First-principles data

- Bi<sub>4</sub>Te<sub>4</sub>SeS (P2/m): r2SCAN+D3(BJ) cell volume per atom 32 Å³/atom
- tetragonal perovskite strontium stannate, -1.2% uniaxial strain along [110]: rigid-ion Morse (force field) cell volume per atom 13 Å³/atom [experiment: unstrained SrSnO3 (Pnma): volume = 13.13 Å³/atom (diffraction)]
- TaAl<sub>2</sub>C<sub>2</sub> (C2/c): BEEF-vdW cell volume per atom 12 Å³/atom
- PtMoGe (Pnma): PET-OMat-S (machine-learned potential) cell volume per atom 16 Å³/atom
- NiTiSi<sub>4</sub> (F222): HSEsol+SOC cell volume per atom 13 Å³/atom
- AlGaRh<sub>2</sub>Hf<sub>2</sub> (P-6m2): PBEsol cell volume per atom 16 Å³/atom
- Mg<sub>3</sub>Ir<sub>2</sub>Sc<sub>3</sub> (P-62m): MS-B86bl cell volume per atom 20 Å³/atom
- TaMnSe<sub>3</sub> (P2<sub>1</sub>/m), at 1 GPa: r2SCAN+rVV10 (remark: doubtful: this method may have relaxed the cell to another structure than the given one) cell volume per atom 20 Å³/atom
- CoFeTiSi (P4<sub>2</sub>/mmc): SevenNet-0 (machine-learned potential) cell volume per atom 12 Å³/atom
- Mn<sub>2</sub>Hf<sub>2</sub>N (Cmmm): r2SCAN cell volume per atom 15 Å³/atom
- GaNiLaSi (Cmcm): MACE-MPA-0 (machine-learned potential) cell volume per atom 19 Å³/atom
- Ni<sub>3</sub>Se<sub>2</sub> (trinickel diselenide) (Cmcm): PBEsol cell volume per atom 13 Å³/atom [experiment: Ni3Se2 (R32): volume = 15.22 Å³/atom (diffraction)]
- CaGaAlSe2TeS (P1): PET-OMAD-S+D3(BJ) (machine-learned potential) cell volume per atom 24 Å³/atom
- Pt<sub>4</sub>MoS<sub>6</sub>Se<sub>4</sub> (P3m1): r2SCAN+rVV10 cell volume per atom 20 Å³/atom
- Ir<sub>3</sub>ZrY<sub>2</sub> (P4/mmm): PET-MAD-S 1.6 (machine-learned potential) cell volume per atom 19 Å³/atom
- Ga<sub>5</sub>AuRu<sub>4</sub> (P4/mmm): r2SCAN+SOC cell volume per atom 14 Å³/atom
- PtRhMo<sub>2</sub> (Cmmm): PBEsol cell volume per atom 15 Å³/atom
- Co<sub>2</sub>FeS<sub>4</sub> (C2/m): PBEsol cell volume per atom 13 Å³/atom
- CoNb<sub>5</sub> (Cmmm): PBEsol cell volume per atom 16 Å³/atom
- SiAsS3 (C2/m): LDA cell volume per atom 21 Å³/atom
- Pd<sub>12</sub>V<sub>2</sub>NbTi (I4/mmm): MACE-MPA-0 (machine-learned potential) cell volume per atom 15 Å³/atom
- Mn<sub>2</sub>B (dimanganese boride) (I4/mcm), +1.5% uniaxial strain along [100]: r2SCAN cell volume per atom 9 Å³/atom [experiment: unstrained Mn2B (I4/mcm): volume = 9.29 Å³/atom (diffraction)]
- hcp copper: optB88-vdW cell volume per atom 12 Å³/atom [experiment: Cu (Fm-3m): volume = 11.81 Å³/atom (diffraction)]
- Pt<sub>3</sub>Nb (Pm-3m): HSE06 cell volume per atom 16 Å³/atom [experiment: Pt3Nb (P21/m): volume = 15.35 Å³/atom (diffraction)]